DFT results

Q: What does LAK give for Al2SSe2 [Cm]?
A: The cell volume per atom is 24.9 Å³/atom.

Q: What does DFT-PBEsol give for V_Pt (q = 0) (4-fold site) in Y2Pt3AgGe4 [P-4m2] (30-atom supercell, referenced to the pure elements)?
A: The formation energy is 2.00 eV.

Q: What does DFT (LDA) give for a slab model of the (010) surface of HgGa2Se2 (approximately 9 Å in thickness, {11-20}-oriented in the parent hexagonal frame, tellurium in place of the outermost selenium)?
A: The valence band maximum below the vacuum level is 4.87 eV.

Task: estimate the DFT-HSE06 result for MnRhCoGa [F-43m].
Answer: magnetic moment 1.27 μB/atom
In the lab, MnRhCoGa (alloy, Fm-3m) shows a saturation moment per atom of 0.8475 μB (5 K, SQUID magnetometry).

Task: estimate the r2SCAN+SOC result for Re_Mg in α-Mg2C3 (12.5% Re-doped) (remark: doubtful: the moment doesn't fit the electron count, so bands are partly filled on this k-mesh).
Answer: calculated occupied-unoccupied gap 0.000 eV

Task: estimate the DFT-PBEsol result for B_C in LaRu2Zn2C [P4/mmm] (site fraction 1/4).
Answer: electronic DOS in a window of about ±0.4 eV centered on the Fermi energy 0.506 states/eV per atom

Task: estimate the DFT-PBEsol result for Sc_Y (14-fold site) in Mg3Y4Ir [P4/mmm] (site fraction 1/16).
Answer: electronic DOS in a window of about ±0.4 eV centered on the Fermi energy 0.834 states/eV per atom

Q: What does DFT-r2SCAN give for a neutral Sb-on-Sc antisite (next to 4 Sb and 2 Se) in Sc4Sb3Se [Cmmm] (32-atom cell)?
A: The average outward relaxation of the first-neighbor shell around the defect is 0.092 Å and the largest displacement of a host atom is 0.164 Å.